Computed values

rock-salt cadmium oxide / DFT-PBEsol / mean density of states in a window of roughly ±0.2 eV centred on E$_F$ 0.234 states/eV per atom / ⟨v$_F$⟩ 2.346 10⁵ m/s
WGeSi in I4mm, (100) surface, 8.2 Å film / DFT (LDA) / mean density of states in a window of roughly ±0.2 eV centred on E$_F$ 0.549 states/eV per atom
diamond-cubic germanium / PBE+D3(BJ) (remark: doubtful) / mean density of states in a window of roughly ±0.2 eV centred on E$_F$ 0.018 states/eV per atom
PdZn, (101)-cut slab, ≈9-Å-thick layer / DFT-PBEsol / mean density of states in a window of roughly ±0.2 eV centred on E$_F$ 0.327 states/eV per atom
PdNi$_3$(110) in Pmmm, 8.3 Å thin film / DFT-PBEsol / mean density of states in a window of roughly ±0.2 eV centred on E$_F$ 1.772 states/eV per atom / electron spin polarization in an energy window around E$_F$ -79.01 % / largest atomic spin magnetic moment 0.746 Bohr magnetons
CaMnBi$_2$ in P4/nmm / DFT-PBE (remark: not the ground state) / mean density of states in a window of roughly ±0.2 eV centred on E$_F$ 0.680 states/eV per atom / electron spin polarization in an energy window around E$_F$ -18.99 % / largest atomic spin magnetic moment 3.696 Bohr magnetons [experimental value: ordered moment = 3.73 μB (for Mn, 10 K, neutron powder diffraction)]
PdNiInSb in Pmn2$_1$ / r²SCAN+rVV10 / mean density of states in a window of roughly ±0.2 eV centred on E$_F$ 0.334 states/eV per atom
delta-TiH2 in Fm-3m / DFT (LDA) / mean density of states in a window of roughly ±0.2 eV centred on E$_F$ 0.588 states/eV per atom / ⟨v$_F$⟩ 1.920 10⁵ m/s
Y$_2$AlSi$_2$(100) in Immm, 4.1 Å thin film / DFT-PBEsol (remark: doubtful) / mean density of states in a window of roughly ±0.2 eV centred on E$_F$ 0.491 states/eV per atom
PdNiSi$_2$(100) in Pmn2$_1$, 8.5 Å thin film / DFT-PBE / mean density of states in a window of roughly ±0.2 eV centred on E$_F$ 0.423 states/eV per atom
O3-LiMoO$_2$(11-20), 8.3 Å thin film / revPBE / mean density of states in a window of roughly ±0.2 eV centred on E$_F$ 0.311 states/eV per atom
LaIrSi3 in I4mm, (100) surface, 4.3 Å film / DFT-PBE / mean density of states in a window of roughly ±0.2 eV centred on E$_F$ 0.657 states/eV per atom
PtPdSi$_2$(010) in Pmc2$_1$, 6.0 Å thin film / RPBE / mean density of states in a window of roughly ±0.2 eV centred on E$_F$ 0.494 states/eV per atom
SnCu, (10-10)-cut slab, ~11 Å thick, outermost Sn replaced by Bi / DFT-PBEsol (remark: doubtful) / mean density of states in a window of roughly ±0.2 eV centred on E$_F$ 0.403 states/eV per atom
CoNiSi$_2$(001) in P2$_1$, 8.8 Å thin film / DFT-PBEsol / mean density of states in a window of roughly ±0.2 eV centred on E$_F$ 0.492 states/eV per atom
MgMnGe in P4/nmm / vdW-DF-C09 / mean density of states in a window of roughly ±0.2 eV centred on E$_F$ 0.573 states/eV per atom / electron spin polarization in an energy window around E$_F$ -25.28 % / largest atomic spin magnetic moment 2.203 Bohr magnetons [experimental value: ordered moment = 3.3 μB (for Mn, give or take 0.1, if the moments lie in the basal plane, at 2 K, by neutron diffraction)]
Ag$_2$NiSn in Pmn2$_1$ / DFT-PBEsol / mean density of states in a window of roughly ±0.2 eV centred on E$_F$ 0.466 states/eV per atom
HfSeTe in P3m1, two-dimensional crystal, 3L / DFT-PBEsol / mean density of states in a window of roughly ±0.2 eV centred on E$_F$ 0.188 states/eV per atom
Fe$_3$Co$_2$Ni(11-20) in P-3m1, 8.0 Å thin film / r²SCAN+rVV10 / mean density of states in a window of roughly ±0.2 eV centred on E$_F$ 0.570 states/eV per atom / electron spin polarization in an energy window around E$_F$ -49.89 % / largest atomic spin magnetic moment 3.210 Bohr magnetons
Cu3Au-type TiZn$_3$ / DFT-PBE / mean density of states in a window of roughly ±0.2 eV centred on E$_F$ 0.771 states/eV per atom / ⟨v$_F$⟩ 3.598 10⁵ m/s
TiGeSi(110) in F222, 6.4 Å thin film / DFT (LDA) / mean density of states in a window of roughly ±0.2 eV centred on E$_F$ 0.481 states/eV per atom
WC-type tantalum carbide(11-20), 6.0 Å thin film / DFT-PBE / mean density of states in a window of roughly ±0.2 eV centred on E$_F$ 0.498 states/eV per atom
WMoGeSi$_3$(010) in Amm2, 6.8 Å thin film / RPBE / mean density of states in a window of roughly ±0.2 eV centred on E$_F$ 0.638 states/eV per atom
TaAl in P-6m2 / optB86b-vdW / mean density of states in a window of roughly ±0.2 eV centred on E$_F$ 0.507 states/eV per atom / ⟨v$_F$⟩ 5.689 10⁵ m/s
RuWO$_5$ in Amm2 / DFT-PBEsol / mean density of states in a window of roughly ±0.2 eV centred on E$_F$ 0.245 states/eV per atom / G$_{VRH}$ 92.04 GPa / aggregate Young's modulus Y (VRH) 242.1 GPa / Poisson's ratio from the Hill-averaged bulk and shear moduli 0.315 / longitudinal acoustic velocity (polycrystalline average) 7.103 km/s / transverse elastic wave velocity in the polycrystal 3.689 km/s
CuGaOS in P3m1 / DFT-PBEsol / mean density of states in a window of roughly ±0.2 eV centred on E$_F$ 0.310 states/eV per atom
ordered Ta$_{0.5}$Nb$_{0.5}$N, (10-10)-cut slab, ≈10-Å-thick layer / DFT (LDA) / mean density of states in a window of roughly ±0.2 eV centred on E$_F$ 0.408 states/eV per atom
Zr2Zn, (100) film, about 8 Å thick, with Au for the outermost Zn / DFT-r2SCAN / mean density of states in a window of roughly ±0.2 eV centred on E$_F$ 1.071 states/eV per atom
PtNiSi$_2$(010) in Pmn2$_1$, 16.2 Å thin film / DFT-PBE / mean density of states in a window of roughly ±0.2 eV centred on E$_F$ 0.412 states/eV per atom
Ru$_5$Rh$_2$(100) in C2/m, 8.8 Å thin film / DFT-r2SCAN / mean density of states in a window of roughly ±0.2 eV centred on E$_F$ 1.214 states/eV per atom
Mo$_3$Al in Immm / DFT-r2SCAN / mean density of states in a window of roughly ±0.2 eV centred on E$_F$ 0.698 states/eV per atom / ⟨v$_F$⟩ 4.038 10⁵ m/s
β-MnO2 in P42/mnm, (100) surface, 11.1 Å film / PW91 (remark: not the ground state) / mean density of states in a window of roughly ±0.2 eV centred on E$_F$ 0.244 states/eV per atom / electron spin polarization in an energy window around E$_F$ 99.35 % / largest atomic spin magnetic moment 2.860 Bohr magnetons